First-principles data

Q: What does GW (G0W0@r2SCAN) give for BaLa2O4 (Cmcm) (uniaxial [100] strain of +1.5%)?
A: The computed band gap is 3.92 eV.

Q: What does PBEsol+D3(BJ) give for CaMg2Au2 (I4/mmm)?
A: The computed band gap is 0.00 eV.

Q: What does r2SCAN give for LuAlB2O6 (R-3) (under biaxial strain of +2.4% in the (0001) plane)?
A: The computed band gap is 6.27 eV.

Task: estimate the GW (G0W0@PBEsol) result for Mg2TiO4 (Imma).
Answer: computed band gap 6.46 eV

Q: What does DD-r2SCANH give for Sc2S3 (Fddd)?
A: The computed band gap is 2.25 eV.
Experimentally, Sc2S3 (Fddd) has a band gap of 2.78 eV.

Task: estimate the HSE06 result for akimotoite (MgSiO3) (R-3).
Answer: computed band gap 8.19 eV
Measurements on MgSiO3 (enstatite, Pbca) find a band gap of 8.8 eV (300 K, normal-incidence specular reflectance).

Task: estimate the BEEF-vdW result for CoAu5In2Bi2 (P3m1).
Answer: computed band gap 0.00 eV

Task: estimate the PBEsol result for NaF5 (I4_1/amd).
Answer: computed band gap 1.10 eV

Task: estimate the HSE06 result for SrLi2O2 (I4_1/amd).
Answer: computed band gap 4.65 eV

Q: What does MN12-SX give for RbInP (C2/m)?
A: The computed band gap is 0.69 eV.

Task: estimate the AM05 result for orthorhombic CrB (applied [001]–[010] shear of +4.5%).
Answer: computed band gap 0.00 eV
As measured, unstrained CrB (orthorhombic, Bf type, Cmcm) has a band gap of 0 eV (metallic, no gap).

Task: estimate the HSE06 result for CsBi4Te6 (C2/m) (under biaxial strain of +2% in the (100) plane).
Answer: computed band gap 0.83 eV
As measured, unstrained CsBi4Te6 (C2/m) has a band gap of 0.08 eV (approximate).

Q: What does HSE06 give for Pd6SbTe2 (I4mm) ((001) biaxial strain, ε∥ = +1%, ε⊥ = 0)?
A: The computed band gap is 0.00 eV.

Task: estimate the r2SCAN result for Li2GeTe3 (Cm) (atomic ordering with Cm symmetry).
Answer: computed band gap 0.66 eV

Task: estimate the HSE06 result for SnSTe (Cm).
Answer: computed band gap 0.00 eV

Task: estimate the PBEsol result for CuAgAs2O4 (P1).
Answer: computed band gap 2.02 eV

Task: estimate the r2SCAN result for SrNiSn2Ge (I4mm).
Answer: computed band gap 0.00 eV

Task: estimate the rVV10 result for MgCo4Zn3 (P4/mmm).
Answer: computed band gap 0.00 eV

Q: What does HSE06@PBE give for Cs2AgBiBr6 (Fm-3m) (-1.2% biaxial strain in the (001) plane)?
A: The computed band gap is 1.96 eV.
As measured, unstrained Cs2AgBiBr6 (cubic double perovskite (elpasolite), Fm-3m) has a band gap of 2.1 eV (powder, diffuse reflectance UV-vis).

Task: estimate the HSE06 result for Au3Cu2 (R-3m) (fixed Pt3Cu2 cell).
Answer: computed band gap 0.00 eV

Task: estimate the HISS result for Ag2CdPbS3Te (Cm) (remark: doubtful).
Answer: computed band gap 0.68 eV

Q: What does r2SCAN give for Ca8BiPTe4Br2 (C222)?
A: The computed band gap is 1.02 eV.

Q: What does PBEsol give for D022 NbNi3 (uniaxial [001] strain of -1%)?
A: The computed band gap is 0.00 eV.

Task: estimate the GW (G0W0@r2SCAN) result for NaHS (Pmc21).
Answer: computed band gap 5.82 eV

Q: What does optB88-vdW give for WMo3S6Se2 (Imm2)?
A: The computed band gap is 0.69 eV.

Q: What does OFR2 give for WIr5 (Amm2) (under biaxial strain of +1.2% in the (100) plane)?
A: The computed band gap is 0.00 eV.

Q: What does HSE06 give for C24H10F24N10Rh2 (P-1)?
A: The computed band gap is 4.26 eV.

Task: estimate the OFR2 result for omega-phase Ti (applied [11-20]–[1-100] shear of +1.2%).
Answer: computed band gap 0.00 eV
When unstrained Ti (P63/mmc) is measured, the band gap is 0 eV (a metal, no gap).

Task: estimate the HSE06 result for BaMgAsO4F (C2/c).
Answer: computed band gap 5.89 eV

Q: What does LDA give for PdAgZnIn (F-43m)?
A: The computed band gap is 0.00 eV.

Q: What does DD-r2SCANH give for Sc2Si2O7 (P2_1/c)?
A: The computed band gap is 8.08 eV.

Task: estimate the r2SCAN result for zinc-blende CdSe (F-43m).
Answer: computed band gap 1.02 eV
Experimentally, CdSe (F-43m) has a band gap of 1.7 eV (zincblende, 300 K).